Calculated properties

Formula	Symmetry	Functional	Volume [Å³/atom]	measured
CuO32Sr15	C2/m	r²SCAN0	13.6	-
GeO5W	P4/n	r2SCAN meta-GGA	12.2	-
ordered Ge0.5Si0.5O2	C2221	r2SCAN meta-GGA	14.3	-
Au2CsLuSb2	P63/mmc	r2SCAN meta-GGA	30.1	-
PdIn2I8	C2/m	r²SCAN+rVV10	41.5	-
Ba24HgO36Zr5	P-3	r²SCAN0	18.2	-
C2MgN2Ti3	I4/mmm	r2SCAN meta-GGA	9.9	-
CaMn6Sn6	P6/mmm	r2SCAN meta-GGA	19.7	-
As4Ga3Tl	I-42m	r2SCAN meta-GGA	24.5	-
Mo7Tc2Pb	P4/nmm	GGA-PBEsol	16.3	-
Cu2In2O5	Pna21	r²SCAN+U+rVV10	11.8	volume = 11.85 Å³/atom (diffraction)
Mg3Sc2Al8Te8S10	P-3m1	HSE06+D3	24.4	-
BNaO8Si3	P21	r²SCAN+rVV10	11.8	BNaO8Si3 (P-1): volume = 11.30 Å³/atom (diffraction)
Hf2Te	C2/m	r2SCAN meta-GGA	26.6	-
Ag2Ga3Mg2NaS8	P2	r2SCAN meta-GGA	22.2	-
GdKO48V16Zn6	P1	r2SCAN meta-GGA	12.6	-
DyNaTe2	R-3m	r²SCAN+rVV10	30.9	-
F2I2Pt3RhSe4	P1	rev-vdW-DF2	24.2	-
AgO2Y	R-3m	r2SCAN meta-GGA	16.5	-
FrRbS	Pnma	rev-vdW-DF2	37.7	-
B18F2Li6NaV8	P3m1	r2SCAN meta-GGA	9.6	-
Ga2Ge2AsTe	P-3m1	r2SCAN meta-GGA	25.8	-
Mn15O32Si8	P1	r²SCAN+U	11.6	-
Mg23O24Sr	Cmmm	HSE06 hybrid DFT	9.6	-